How well do first-principles methods describe ZnC6O3NH14Cl (P-1)?

### Volume
| source | value | notes |
|---|---|---|
| lab | 8.90 Å³/atom | 150 K, diffraction |
| r2SCAN+rVV10 | 8.55 Å³/atom | calculated |